Calculated properties

At the WC level, Mg2WAu3 in P4/mmm shows a calculated band gap of 0.0 eV.

At the optB88-vdW level, trigonal TaReS2Se2 in No. 156 shows a calculated band gap of 0.0 eV.

According to PBEsol, tetragonal ordered Mg0.5Hg0.5SnP2 in No. 82 ([001] axis strained by +1.6%, remaining dimensions unchanged) has a calculated band gap of 0.5 eV.

At the SCAN level, tetragonal NbAu4 in No. 87 (uniaxially strained by -2.4% along [001]) shows a calculated band gap of 0.0 eV.

According to HSEsol, tetragonal copper zinc tin sulfide (Cu2ZnSnS4) in No. 111 (-3.6% (001) biaxial strain) has a calculated band gap of 1.1 eV.

According to HSE12s, magnesium aluminum oxide spinel (uniaxially strained by +1.6% along [110]) has a calculated band gap of 7.5 eV.

At the GAM level, 2H-WS2 in P63/mmc (+3% uniaxial strain along [11-20]) shows a calculated band gap of 1.0 eV. In experiments on unstrained WS2 (P63/mmc), the band gap is 1.35 eV (indirect, bulk).

At the PBEsol level, hexagonal-diamond Ge in P63/mmc (+1% uniaxial strain along [1-100]) shows a calculated band gap of 0.0 eV.

According to r2SCAN, CdLaLuSiO6 in R3 (on the lattice of MgLaLuSiO6) has a calculated band gap of 5.1 eV.

According to r2SCAN, orthorhombic ordered SrRu2GeAs0.5P0.5 in No. 38 (biaxially strained by +2% in the (100) plane, cell otherwise fixed) has a calculated band gap of 0.0 eV.

According to MS0, tetragonal Ta2VC2Si in No. 107 has a calculated band gap of 0.0 eV.

According to LC-ωPBE, monoclinic B5P2AsBi2 in No. 5 has a calculated band gap of 5.7 eV.

According to DD-RSH-CAM, rhombohedral ordered W0.5Mo0.5Te2 in No. 160 has a calculated band gap of 1.2 eV.

According to HSE06, monoclinic Mg2SrWO6 in No. 12 has a calculated band gap of 4.5 eV.

According to LC-ωPBE, monoclinic bismuth niobate (BiNbO4) in No. 15 has a calculated band gap of 8.9 eV. In the lab, BiNbO4 (phase not stated) shows a band gap of 2.6 eV.

At the HSE12 level, rhombohedral ordered Ga0.5Al0.5BN2 in No. 160 shows a calculated band gap of 4.4 eV.

At the PBEsol+D3 level, Al2AsSb in P3m1 (-1% biaxial strain in the (0001) plane) shows a calculated band gap of 0.4 eV.

At the DD-r²SCANH level, cuprite (dicopper oxide) shows a calculated band gap of 1.8 eV. Measurements on it find a band gap of 2.06 eV (cuprite).

According to HSEsol+SOC, tetragonal LuOsSi3 in No. 107 has a calculated band gap of 0.0 eV.

At the HISS level, trigonal BaRhAsO6 in No. 149 shows a calculated band gap of 2.4 eV.

At the MN12-SX level, 4H-elemental silver in No. 194 (+1% (0001) biaxial strain) shows a calculated band gap of 0.0 eV. In the lab, unstrained Ag (Fm-3m) shows a band gap of 0 eV (a metal, no gap).

According to rev-vdW-DF2, NaIn2GaI4 in P2/m (+0.75% uniaxial strain along [001]) has a calculated band gap of 1.4 eV.

According to PBEsol, hexagonal yttrium dialuminide (YAl2) in No. 191 (-2% (0001) biaxial strain) has a calculated band gap of 0.0 eV. Experiment gives unstrained YAl2 (Fd-3m) a band gap of 0 eV (a metal, no gap).

According to HSE06, Ga3P2As in Pmm2 (on the lattice of In3P2As) has a calculated band gap of 0.3 eV.